Calculated properties

Within EAM (force field), tetragonal TaW2Ti2 (space group I4/mmm, No. 139) is found to have a mean atomic volume of 17.0 Å³/atom.

Within PET-OMAD-S (machine-learned potential), tetragonal PdAu2In (space group I-4m2, No. 119) is found to have a mean atomic volume of 17.0 Å³/atom.

Within PBEsol, Cd2Zn3SSe4 (space group R3m) is found to have a mean atomic volume of 23.9 Å³/atom.

Within HSE06, Ti2In (space group Cmcm) (-0.75% biaxial strain in the (001) plane) is found to have a mean atomic volume of 18.1 Å³/atom.

monoclinic PbZnCd2Se2Te2 (space group Cm, No. 8) was studied in PET-OMAD-S (machine-learned potential), where its mean atomic volume equals 30.3 Å³/atom.

tetragonal BeCdZn2S4 (space group I-42m, No. 121) was studied in LDA, where its mean atomic volume equals 18.4 Å³/atom.

NbZn2Ga (space group P4/mmm) was studied in BEEF-vdW, where its mean atomic volume equals 15.6 Å³/atom.

Within r2SCAN, tetragonal ZnYPd2 (space group P4/mmm, No. 123) is found to have a mean atomic volume of 17.7 Å³/atom.

FeCuN (space group P4/nmm) was studied in HSE06 (remark: doubtful), where its mean atomic volume equals 10.9 Å³/atom.

rhombohedral Ru2Cu (space group R32, No. 155) was studied in HSE06, where its mean atomic volume equals 12.9 Å³/atom.

orthorhombic Ga2AlSb3 (space group F222, No. 22) was studied in r²SCAN+SOC, where its mean atomic volume equals 23.5 Å³/atom.

Within r²SCAN+D3(BJ)+SOC, hexagonal YZrCu2Ga2 (space group P-6m2, No. 187) is found to have a mean atomic volume of 17.6 Å³/atom.

orthorhombic Pt2CuZn (space group Cmmm, No. 65) was studied in HSE12s, where its mean atomic volume equals 13.9 Å³/atom.

NaLi2P (space group Fm-3m) was studied in PBEsol, where its mean atomic volume equals 14.9 Å³/atom.

ZnHg2SeTe2 (space group P3m1) was studied in r²SCAN+D3(BJ), where its mean atomic volume equals 30.6 Å³/atom.

Within OFR2, tetragonal AuIn3As2Te2 (space group P-4m2, No. 115) is found to have a mean atomic volume of 30.3 Å³/atom.

tetragonal Sr2AlO4 (space group I4/mmm, No. 139) was studied in r2SCAN, where its mean atomic volume equals 12.8 Å³/atom.

Within r²SCAN+SOC, C15 Laves phase TaV2 (-3% [110] uniaxial strain) is found to have a mean atomic volume of 14.8 Å³/atom. In experiments on unstrained TaV2 (Fd-3m), the volume is 15.29 Å³/atom (diffraction).

Within r²SCAN+D3(BJ)-ATM, monoclinic Zn3SSeTe (space group Cm, No. 8) is found to have a mean atomic volume of 23.1 Å³/atom.

tetragonal Zr2SiGeO8 (space group I-4m2, No. 119) was studied in SevenNet-l3i5 (machine-learned potential), where its mean atomic volume equals 11.8 Å³/atom.

tetragonal Fr2NaBiH2F4 (space group I4/mmm, No. 139) was studied in HSE06, where its mean atomic volume equals 20.5 Å³/atom.

Within PBEsol, monoclinic CsAgAsCl6 (space group C2, No. 5) (-0.5% [001] uniaxial strain) is found to have a mean atomic volume of 32.5 Å³/atom.

cubic MnPd2Pb (space group Fm-3m, No. 225) (under biaxial strain of +1.2% in the (001) plane) was studied in PBEsol, where its mean atomic volume equals 16.7 Å³/atom.

Within MS2, wurtzite MgTe is found to have a mean atomic volume of 33.7 Å³/atom. Experiment gives MgTe (P63mc) a volume of 33.00 Å³/atom (diffraction).